PBE gives ordered Ga0.6Al0.4N (space group I-4m2, No. 119) (+1.5% uniaxial strain along [001], other dimensions held) an electron effective mass m* of 0.20 m_0. LAK predicts that perovskite MgGeO3 has an electron effective mass m* of 0.40 m_0. r²SCAN predicts that α-Na2CO3 (+4.5% biaxial strain in the (0001) plane, other dimensions held) has an electron effective mass m* of 0.61 m_0. revPBE gives cubic SrTiO3 an electron effective mass m* of 0.60 m_0. In experiments on it, the electron mass is 1.8 mₑ (roughly, a density-of-states mass, at light doping, below 9 K, from the electronic specific heat, on Nb-doped single crystals). PBE+D3(BJ) predicts that MgCu2SnS4 (space group I-4, No. 82) has an electron effective mass m* of 0.13 m_0. r²SCAN predicts that MgCdPb2O6 (space group R3, No. 146) has an electron effective mass m* of 0.16 m_0. PBEsol gives NaInI2O6 (space group Pc) (+0.75% biaxial strain in the (001) plane) (remark: doubtful) an electron effective mass m* of 0.89 m_0. WC gives KScZn2F8 (space group Cm, No. 8) an electron effective mass m* of 0.66 m_0. PBEsol gives NaSr2O6I (space group Fm-3m) an electron effective mass m* of 0.47 m_0. PBEsol gives LaScSi2O7 (space group C2) (at 8 GPa) an electron effective mass m* of 2.06 m_0. LDA predicts that Ga5AlAs6 (space group Pm, No. 6) has an electron effective mass m* of 0.04 m_0. PBEsol gives Ca5As3H (space group P63/mcm, No. 193) (+2% biaxial strain in the (0001) plane, other dimensions held) (remark: doubtful) an electron effective mass m* of 0.93 m_0. PBEsol gives NaYbS2 (space group R-3m, No. 166) (on the lattice of NaYbSe2) an electron effective mass m* of 0.61 m_0. PBE gives gamma-TeO2 an electron effective mass m* of 0.71 m_0. PBE gives GeTeO4 (space group Cmmm) an electron effective mass m* of 0.86 m_0. PBE predicts that ordered BeTe0.5S0.5 (space group P-4m2, No. 115) has an electron effective mass m* of 0.35 m_0. LDA predicts that PbAl2B2O7 (space group R32, No. 155) has an electron effective mass m* of 1.62 m_0. PBE predicts that strontianite (SrCO3) (space group Pnma) has an electron effective mass m* of 1.05 m_0. PBE gives NaZnHBr2 (space group Pmmm) (at 5 GPa) an electron effective mass m* of 0.63 m_0. PBE predicts that BaPt2Te3 (space group P41212) has an electron effective mass m* of 0.89 m_0. PBEsol predicts that LaCu2AlO4 (space group C2/m, No. 12) has an electron effective mass m* of 0.53 m_0. PBEsol gives ScInN2 (space group P4/nmm) an electron effective mass m* of 0.31 m_0. PBEsol gives BaTiO2S (space group Pmm2, No. 25) (remark: doubtful) an electron effective mass m* of 0.49 m_0. PBE+D3(BJ) predicts that ZnCdSeTe (space group Pmm2, No. 25) (+1% uniaxial strain along [010]) has an electron effective mass m* of 0.07 m_0.